Calculated properties

At the vdW-DF-cx level, ZnCN2 in R-3m (-2.4% biaxial strain in the (11-20) plane) shows a volume per atom of 10.4 A^3/atom. Experiment gives unstrained ZnCN2 (I-42d) a volume of 13.16 Å³/atom (293 K, diffraction). According to PBEsol, PtNi in R-3m, no. 166 (biaxially strained by +1% in the (11-20) plane) has a volume per atom of 13.2 A^3/atom.